Computed values

formula  space group  system  experimental value  method  remark  result
Be3Cd5S7Te  Cm  -  -  r2SCAN0  -  calculated minimum vertical band gap 3.313 eV
Al6Cu  I4/mmm  (001) in-plane biaxial strain of -2.25%  -  EAM (force field)  -  E_strain 6.185 meV atom⁻¹; mean in-plane stress σ_∥ (positive = tensile) -3.117 GPa
LiCa4TaNb2O12  I4/mmm  -  -  hybrid DFT (HSE06)  -  calculated electronic band gap 4.01 eV
AlIn2O6Ti  R3  (0001) in-plane biaxial strain of -1%  -  MACE-MPA-0 (machine-learned potential)  -  mean atomic volume 11.1 Å^3/atom
BP  P63/mmc  +1.5% biaxial strain in the (0001) plane  unstrained BP (zincblende, F-43m): electron mass = 0.67 m_e (300 K)  HLE17  doubtful  effective mass of electrons 0.35 m0
CoFe2Pd  P-6m2  -  -  MACE-MPA-0 (machine-learned potential)  -  elastic constant C44 29.79 GPa; polycrystalline Poisson's ratio ν (Hill average) 0.373; longitudinal sound velocity v_l (polycrystalline) 4.868 km s⁻¹; S-wave velocity of the polycrystalline material 2.189 km s⁻¹; Debye temperature from elastic constants 313.0 K
Pd7Si  Fm-3m  -  -  PET-OMat-S (machine-learned potential)  -  G_H 39.95 GPa; Young's modulus (Voigt–Reuss–Hill average) 111.4 GPa; elastic constant C11 199.8 GPa; elastic constant C12 162.9 GPa; elastic constant C44 66.57 GPa; polycrystalline Poisson's ratio ν (Hill average) 0.394
SrRuFeO6  P-31m  -  -  revTPSS  not the ground state; doubtful: it includes the strain energy of another functional's geometry  relative energy vs. P312 ordering -2.509 meV atom⁻¹
bcc platinum  -  -  -  SCAN  -  DOS within ~0.2 eV of E_F 0.778 states/eV per atom; average v_F 8.386 10⁵ m/s
CsF6Ir  R-3m  uniaxial [0001] strain of +1.5%  -  SCAN  doubtful: the average over energy may be far from the value at the Fermi level itself, and can even change the other way  DOS within ~0.2 eV of E_F 0.652 states/eV per atom
C18H14O2Se2  P-1  +3% biaxial (001) strain at constant perpendicular cell length  -  r2SCAN+D3(BJ)  doubtful  effective mass of electrons 1.10 m0
AgCrZr2  P4/mmm  (001) in-plane biaxial strain of -1%  -  vdW-DF-cx  -  DOS within ~0.2 eV of E_F 1.035 states/eV per atom; average v_F 3.005 10⁵ m/s
CoFeTaTi  F-43m  -  -  hybrid DFT (HSE06)  doubtful: it includes the strain energy of another functional's geometry  enthalpy of formation -0.18 eV/atom
iron antimonate  I41md  -  -  DFT-PBEsol  -  spectral reflectance at 589 nm 18.66 %; refractive index at a wavelength of 589 nm 2.248; k at 589 nm 0.711; refractive index at a wavelength of 193 nm 1.688; k at 193 nm 1.166
hafnium nitride  P-62m  (0001) in-plane biaxial strain of +3%  unstrained HfN (Fm-3m): volume = 11.53 Å³/atom (diffraction)  SevenNet-l3i5 (machine-learned potential)  -  mean atomic volume 13.5 Å^3/atom
Ir3Re  P63/mmc  -  -  DFT (r2SCAN)  doubtful  DOS within ~0.2 eV of E_F 0.779 states/eV per atom
1T-niobium diselenide  P-3m1  uniaxial [1-100] strain of -2.4%  unstrained NbSe2 (1T, P-3m1): a = 3.53, c = 6.29 Å; unstrained NbSe2 (2H, P63/mmc): density = 6.3 g/cm³  r2SCAN+D3(BJ)  -  cell length a 3.425 Å; cell parameter along the c axis 6.274 Å; theoretical density 6.444 g/cm3; average nearest-neighbor distance 2.586 Å; minimum first-shell coordination distance d_min of Nb 2.586 Å; maximum first-shell bond length around niobium 2.597 Å
cadmium germanium arsenide  Amm2  using the CdSiAs2 cell parameters  -  DFT (r2SCAN)  -  DOS within ~0.4 eV of E_F 0.239 states/eV per atom
GePtS2Te2  P-3m1  -  -  rev-vdW-DF2  -  enthalpy of formation -0.28 eV/atom
Re3Se4Te2  P3m1  external pressure of 3 GPa  -  r2SCAN+D3(BJ)  -  DOS within ~0.2 eV of E_F 0.844 states/eV per atom
Pd3Se4  C2/m  -1.5% uniaxial deformation along [100], cell otherwise fixed  -  PET-MAD-S 1.6 (machine-learned potential)  -  E_strain 1.405 meV atom⁻¹; axial stress under uniaxial loading (tensile positive) -1.551 GPa
LaP2Zr  R-3m  -  -  hybrid DFT (HSE06)  doubtful: it includes the strain energy of another functional's geometry  enthalpy of formation -1.64 eV/atom
C8H10O4  P21  -  -  DFT (LDA)  -  calculated electronic band gap 4.84 eV
AsAt3P2Sr6  C2/m  C2/m ordering, 67% unlike pairs  -  PET-MAD-S 1.6 (machine-learned potential)  -  mean atomic volume 37.2 Å^3/atom
PbBiSbB2O7  R3  -  -  RS-DDH  -  calculated minimum vertical band gap 4.237 eV
Al3GaMg2O8  R3m  (10-10) in-plane biaxial strain of +2.4%  -  DD-RSH-CAM  -  calculated minimum vertical band gap 6.938 eV
HgMgPd2Sr  I-4m2  using the SrMgPd2Zn cell parameters  -  r2SCAN+SOC  -  DOS within ~0.2 eV of E_F 0.337 states/eV per atom
CdMn2Ti  P4/mmm  -  -  MACE-MPA-0 (machine-learned potential)  -  mean atomic volume 15.6 Å^3/atom
Ga2GePtSr  I4mm  external pressure of 10 GPa  -  DFT-PBEsol  -  mean atomic volume 18.3 Å^3/atom
Ir3Co2  Cmmm  -  -  DFT-PBEsol  without LO-TO splitting  maximum zone-center phonon frequency (no LO-TO splitting) 343 cm⁻¹
anti-ThCr2Si2-type BiGd2O2  -  (001) in-plane biaxial strain of -1%  -  CHGNet 0.3.0 (machine-learned potential)  -  E_strain 2.219 meV atom⁻¹; mean in-plane stress σ_∥ (positive = tensile) -1.761 GPa
C7H3F2N  P21/m  external pressure of 1.5 GPa  -  r2SCAN+D3(BJ)-ATM  -  calculated electronic band gap 3.41 eV